Formula & Space group & System & experiment & Functional & Remark & Result \\
\hline
WVO$_4$ (tungsten vanadium oxide) & Cmmm, No. 65 & - & - & MACE-MPA-0 (machine-learned potential) & doubtful: it relaxed to a cell whose proportions differ from the given one's by over 8% & lowest zone-centre optic mode frequency (negative when imaginary) 134.4 1/cm \\
Sb4S3SeTe2 & - & Sn substituting for Sb (site 3 of 4) in a sheet, 1 in 16 & - & DFT (PBEsol) & doubtful & electron affinity 5.0 eV \\
Si2CGe & Pmn21 & (100) surface, 12.4 Å film & - & r2SCAN meta-GGA & - & ionisation energy 5.2 eV \\
ordered Si$_{0.5}$Ge$_{0.5}$ & C2/c, No. 15 & (110) slab, 9.9 Å film, hydrogen-capped & - & AM05 & - & ionisation energy 4.6 eV \\
ordered Zr$_{0.2}$Ti$_{0.8}$N & Immm, No. 71 & - & - & r2SCAN meta-GGA & - & cell volume per atom 10 Å³ per atom \\
SnO (tin oxide) & Pmn2$_1$, No. 31 & nanosheet, 1 layer & SnO (P4/nmm): optical gap = 4.2 eV (nanostructure, 1 layer, electron energy-loss onset) & PBE0@PBE & - & calculated bandgap 4.1 eV \\
CdHgS2 & R3m & (11-20) surface, 8.4 Å film & - & DFT (PBEsol) & - & calculated bandgap 1.1 eV \\
Y$_2$GaSc$_9$N$_{12}$ (yttrium gallium scandium nitride) & C2/m, No. 12 & - & - & DFT (PBE) & - & mixing energy relative to YSc$_3$N$_4$ and GaSc$_3$N$_4$ in the Cmmm structure 11.15 meV per atom \\
Cd$_2$HgZnS$_4$ (cadmium mercury zinc sulfide) & P3m1, No. 156 & neutral Hg-on-Cd antisite (Hg$_\text{Cd}$) (site 2 of 2), 32-atom cell, from the pure elements & - & DFT (PBEsol) & - & defect formation energy 0.9 eV \\
zinc-blende GaAs & F-43m & Ge substituting for As, 1 in 16 & - & DFT (PBE) & doubtful & substitution energy 1.1 eV \\
WC-type TaN & - & (11$\bar{2}$0) slab, 5.9 Å film & TaN (phase not stated): work function = 4.3 eV (film, approximate, gate metal) & DFT (PBE) & - & workfunction 4.0 eV \\
tetragonal SrTiO3 & I4/mcm & (100) surface, 8.3 Å film & - & MACE-MPA-0 (machine-learned potential) & - & surface energy per unit area 1.0 J m⁻² \\
CsRbAg$_2$F$_6$ (cesium rubidium silver fluoride) & I422, No. 97 & - & - & AM05 & doubtful: it includes the strain energy of another functional's geometry & ΔH$_f$ -1.8 eV per atom \\
ordered Ca$_{0.5}$Sr$_{0.5}$F$_2$ & R$\bar{3}$m, No. 166 & (11$\bar{2}$0) slab, 5.9 Å film & - & HSE06@PBE & - & electron affinity 0.9 eV \\
rock-salt YSe & - & P on the Se site (P$_\text{Se}$), 1 in 16 & - & r2SCAN meta-GGA & - & substitution energy -0.3 eV \\
Ta2NbC3 & P-3m1 & - & - & DFT-LDA & - & electronic density of states near the Fermi level (within about 0.2 eV) 0.318 states/eV per atom \\
In$_2$AlAs$_2$Sb & Imm2, No. 44 & - & - & DFT-LDA & doubtful: it includes the strain energy of another functional's geometry & ΔH$_f$ -0.2 eV per atom \\
ordered Nb$_{0.5}$Ta$_{0.5}$Mo & I4/mmm, No. 139 & under -3% of biaxial strain in the (001) plane & - & DFT (PBEsol) & - & electronic density of states near the Fermi level (within about 0.4 eV) 0.625 states/eV per atom \\
PbGeO$_4$ & Cmmm, No. 65 & - & - & DFT (PBE) & - & lattice constant a 6.706 Å; b 6.851 Å; c-axis lattice parameter 3.178 Å \\
ordered Hf$_{0.5}$Zr$_{0.5}$S$_2$ & P2/m, No. 10 & nanosheet, 1 layer & - & vdW-DF-cx & - & electron affinity 5.3 eV \\
anti-rutile Ti$_2$N & - & (001) slab, 7.5 Å film & - & DFT (PBE) & doubtful: it includes the strain energy of another functional's geometry & surface energy per unit area 2.7 J m⁻² \\
Fe$_2$Co intermetallic & Fmmm, No. 69 & (001) slab, 12.1 Å film & - & DFT (PBE) & - & average distance from each atom to its closest neighbor 2.430 Å; distance between the top and bottom atomic planes of the slab 9.950 Å; shortest interatomic distance d$_{min}$ 2.417 Å \\
ZrTi$_2$N$_3$ (zirconium titanium nitride) & I4/mmm, No. 139 & (110) slab, 8.8 Å film & - & DFT-LDA & doubtful: it includes the strain energy of another functional's geometry & surface energy per unit area 1.7 J m⁻² \\
W3Mo2 & Fmmm & (010) surface, 4.5 Å film & - & PW91 & doubtful: it includes the strain energy of another functional's geometry & surface energy per unit area 2.9 J m⁻² \\